First-principles data

| Crystal | Symmetry | Case | measured | Theory | Average volume per atom [Å³/atom] |
|---|---|---|---|---|---|
| tetragonal intermetallic HfPd2Ni | I4/mmm, #139 | - | - | r²SCAN | 14.9 |
| trigonal ordered Sc0.25Al0.75N | P3m1, #156 | - | - | DFT-LDA | 11.1 |
| tetragonal barium nitride Ba2N | P4/nmm, #129 | - | Ba2N (R-3m): volume = 35.03 Å³/atom (293 K, diffraction) | HSE | 45.4 |
| monoclinic intermetallic TiCr5 | C2/m, #12 | -0.8% (010) biaxial strain | - | MACE-MPA-0 (machine-learned potential) | 12.3 |
| tetragonal magnesium mercury zinc selenide MgHgZn2Se4 | I-42m, #121 | - | - | HSE | 25.4 |
| orthorhombic NbAsS | Immm, #71 | +3% axial strain in the [001] direction | - | r²SCAN | 17.8 |
| monoclinic C3IN | P2_1/m, #11 | under an applied pressure of 6 GPa | - | HSE06+D3 | 16.2 |
| K2H2S | C2/c | - | - | DFT-LDA | 18.5 |
| orthorhombic Zn3Hg2S4Se | Imm2, #44 | - | - | rev-vdW-DF2 | 23.2 |
| tetragonal Ba2OTe | P4/nmm, #129 | - | volume = 31.49 Å³/atom (200 K, diffraction) | PET-OMat-S (machine-learned potential) | 33.3 |
| TiS | P63/mmc | -0.8% biaxial strain in the (10-10) plane | unstrained TiS (P63/mmc): volume = 15.18 Å³/atom (diffraction) | DFT-LDA | 13.8 |
| tetragonal calcium cobalt manganese germanide CaCoMnGe2 | I-4m2, #119 | +1% (001) biaxial strain | - | GGA-PBEsol | 16.4 |
| cubic intermetallic NaBaBi | F-43m, #216 | - | NaBaBi (P-62m): volume = 36.16 Å³/atom (diffraction) | MS2 | 42.7 |
| rhombohedral AgGeP | R3m, #160 | - | - | GGA-PBEsol | 21.6 |
| tetragonal ordered Si0.25Ge0.75O2 | P-4, #81 | - | - | MACE-MPA-0 (machine-learned potential) | 16.7 |
| tetragonal intermetallic Sc4IrZn3 | P4/mmm, #123 | - | - | BEEF-vdW | 18.3 |
| AgHg2GaSe3S | Cm | - | - | PET-OMAD-S (machine-learned potential) | 25.6 |
| hexagonal molybdenum nitride MoN2 | P6_3/mmc, #194 | +1.2% axial strain in the [11-20] direction | - | r²SCAN | 9.5 |
| hexagonal NaBrF2 | P6_3/mmc, #194 | - | - | r²SCAN | 18.1 |
| Ca2CdSeO6 | R-3 | - | - | r2SCAN+D3(BJ)-ATM | 11.9 |
| cubic manganese rhodium telluride MnRhTe | F-43m, #216 | - | - | DFT-LDA | 18.1 |
| rutile PbO2 | - | +0.75% axial strain in the [100] direction | unstrained PbO2 (P42/mnm): volume = 13.88 Å³/atom (diffraction) | GGA-PBEsol | 14.2 |
| orthorhombic Ba2KAsO5 | Immm, #71 | - | - | r2SCAN+rVV10 | 15.9 |
| La3In2Ge | P-3m1 | - | - | GGA-PBEsol | 27.9 |
| SrCuGe | P63/mmc | - | - | r2SCAN+D3(BJ)-ATM | 23.1 |
| rhombohedral barium hafnium antimonide BaHfSb2 | R-3m, #166 | - | - | HSE | 32.1 |
| Li2TiF6 | Fm-3m | - | Li2TiF6 (P42/mnm): volume = 10.64 Å³/atom (diffraction) | SCAN | 12.1 |
| LiYS2 | P4/mmm | - | - | r²SCAN | 20.2 |
| trigonal intermetallic Ru3IrNi2 | P3m1, #156 | - | - | GGA-PBEsol | 12.7 |
| orthorhombic TaAl2AsO8 | Cmmm, #65 | - | - | HISS | 9.4 |
| cubic calcium indium oxide Ca3InO | Pm-3m, #221 | - | - | PET-OMAD-S (machine-learned potential) | 22.4 |
| monoclinic Ti3TaSi2Ge2 | Pm, #6 | - | - | r²SCAN | 15.4 |